Simulation summary

When zinc-blende InP [F-43m] (+1.5% biaxial strain in the (001) plane) is calculated with PBEsol, the D_calc is 4.729 g/cc, the mean nearest-neighbour distance is 2.553 Å, the minimum first-shell coordination distance d_min of P is 2.553 Å, the longest center-to-vertex distance in the P coordination polyhedron is 2.553 Å and the ε⊥ (normal to the (001) plane) is -1.702 %. Experiment gives unstrained InP (zincblende, F-43m) a density of 4810 kg/m³ (298 K).

When monoclinic Ge4 Ni2 Pd1 Pt1 [Pm] (ε_biax = +1.5% in the (001) plane) is calculated with MACE-MPA-0 (machine-learned potential), the atomic volume is 15.5 Å3/atom.

When 3R-moly disulfide [R3m] (ε_biax = +0.75% in the (0001) plane) is calculated with PBE+D3(BJ), the atomic volume is 17.4 Å3/atom. Measurements on unstrained MoS2 (R3m) find a volume of 17.73 Å³/atom (diffraction).

We ran PBE on orthorhombic Fe1 Ni1 Pd1 Pt1 [Pmm2] and found that its electronic DOS in a window of about ±0.4 eV centered on the Fermi energy is 0.965 states/eV per atom, its spin polarization P close to the Fermi level is -53.07 % and its maximum local spin moment is 3.155 Bohr magnetons.

When orthorhombic Al1 Cu1 Ni1 [Pmmm] is calculated with PBEsol, the D_calc is 5.854 g/cc, the mean nearest-neighbour distance is 2.363 Å, the lattice parameter along the a axis is 2.623 Å, the lattice parameter b is 3.999 Å, the c-axis lattice parameter is 12.10 Å and the avg. NN distance at the Ni site (10 neighbors) is 2.525 Å.

We ran PW91 on L12 AuCu3 and found that its E_form is -0.03 eV/atom. Measurements on it find a formation enthalpy of -26.8 kJ/mol (L12).

When CsPbI3 [Pm-3m] is calculated with PBE, the atomic volume is 52.0 Å3/atom. In experiments on CsPbI3 (Pnma), the volume is 44.39 Å³/atom (293 K, diffraction).

When a sheet of HfS2 (+0.75% biaxial strain in its plane) is calculated with SevenNet-0 (machine-learned potential) (remark: without LO-TO splitting), the highest-frequency Γ mode without LO–TO splitting is 317 1/cm.

When monoclinic ordered AlP0.75As0.25 [Cm] is calculated with r2SCAN, the hole eff. mass (directional harmonic avg.) is 0.342 mₑ.

We ran PBE+D3(BJ) on orthorhombic selenious anhydride (SeO2) [Pmc2_1] and found that its atomic volume is 14.7 Å3/atom. Measurements on SeO2 (P42/mbc) find a volume of 14.65 Å³/atom (173 K, diffraction).

We ran LDA on a 2D sheet of ordered WS1.5Se0.5 and found that its E_form is -0.88 eV/atom.

When ScNbMo2Fe2 [Imm2] (+0.5% uniaxial strain along [010]) is calculated with PW91, the theoretical band gap Eg is 0.00 eV.

We ran PBE on orthorhombic Au1 La4 Li1 O8 [Cmmm] (+4.5% [001] uniaxial strain) and found that its hole eff. mass (directional harmonic avg.) is 3.973 mₑ.

We ran PBEsol on orthorhombic Ge4 Ta1 W1 [Cmmm] and found that its D_calc is 11.78 g/cc, its mean nearest-neighbour distance is 2.714 Å, its lattice parameter along the a axis is 4.717 Å, its lattice parameter b is 8.303 Å, its c-axis lattice parameter is 4.717 Å and its avg. NN distance at the Ge site (10 neighbors) is 2.744 Å.

When a 2D sheet of ordered TiTe1.5S0.5 (biaxially strained in plane by +1.5%) is calculated with r2SCAN, the electronic DOS in a window of about ±0.2 eV centered on the Fermi energy is 0.378 states/eV per atom.

When orthorhombic ordered Mg0.25Zn0.75O [Amm2] is calculated with PBEsol, the longest center-to-vertex distance in the Zn coordination polyhedron is 2.021 Å.

We ran PBE on L12 Ag3Au and found that its incompressibility is 106 GPa.

When Cr2Te3 [R-3] is calculated with LDA, the net magnetic moment μ is 1.21 μB per atom. Experiment gives Cr2Te3 (P-31c) a net moment of 0.8 μB/atom (from magnetisation measurements).

We ran PBEsol on trigonal Mo1 N2 V1 [P-3m1] (12% unlike-species pairs, P-3m1 ordering) and found that its E_form is -0.99 eV/atom.

We ran LDA on monoclinic ordered W0.5Mo0.5Si2 [C2/m] (ε_biax = +1.5% in the (001) plane) and found that its electronic DOS in a window of about ±0.2 eV centered on the Fermi energy is 0.109 states/eV per atom.

When tetragonal ordered Zr0.75Ti0.25O2 [I-42m] is calculated with PBEsol (remark: without LO-TO splitting), the highest-frequency Γ mode without LO–TO splitting is 729 1/cm.

We ran PBEsol on monoclinic C3 Hf1 Si3 Ta5 [Cm] and found that its minimum first-shell coordination distance d_min of Si is 2.401 Å and its longest center-to-vertex distance in the Si coordination polyhedron is 3.133 Å.

We ran GFN1-xTB (tight binding) on hexagonal ordered Mo0.5W0.5S2 [P-6m2] (ε_biax = +1% in the (0001) plane) (remark: doubtful: it relaxed to a cell whose proportions differ from the given one's by over 8%) and found that its elastic strain energy is 2.252 meV/atom and its mean in-plane stress σ∥ (positive = tensile) is 2.059 GPa.

We ran PBE on TiCrN2 [P-3m1] and found that its net magnetic moment μ is 0.59 μB per atom.

When W2TeO9 [P4/mmm] (-2% biaxial strain in the (001) plane) is calculated with r2SCAN, the ε⊥ (normal to the (001) plane) is 0.261 %.

When tetragonal Nb1 O8 Si1 Zr2 [I-4] is calculated with r2SCAN (remark: doubtful), the electronic DOS in a window of about ±0.4 eV centered on the Fermi energy is 0.299 states/eV per atom.

We ran HSE06 on a sheet of PbCdBr4 (-0.5% biaxial strain in its plane) and found that its ionization potential (IP) is 7.30 eV.

We ran PET-OMat-S (machine-learned potential) on orthorhombic Pb2 S2 Sn1 Te1 [Immm] (ε_biax = -3% in the (001) plane) and found that its atomic volume is 27.9 Å3/atom.

We ran PBEsol on Mg2ZrTiO6 [I4/m] and found that its D_calc is 4.164 g/cc, its mean nearest-neighbour distance is 2.008 Å, its lattice parameter along the a axis is 5.410 Å, its c-axis lattice parameter is 7.731 Å and its avg. NN distance at the Mg site (12 neighbors) is 2.743 Å.

When Pb2ZrTiO6 [R3m] is calculated with SevenNet-l3i5 (machine-learned potential), the total-energy difference E − E_Pmm2 is 4.83 meV/atom.

When trigonal Ga1 In7 Se7 W1 [P3m1] is calculated with r2SCAN (remark: doubtful: it includes the strain energy of another functional's geometry), the E_form is -0.31 eV/atom.

We ran PBEsol on B2 CaHg and found that its D_calc is 7.756 g/cc, its mean nearest-neighbour distance is 3.223 Å, its lattice parameter along the a axis is 3.721 Å and its avg. NN distance at the Ca site (8 neighbors) is 3.223 Å. In the lab, it shows a = 3.758 Å (CsCl type).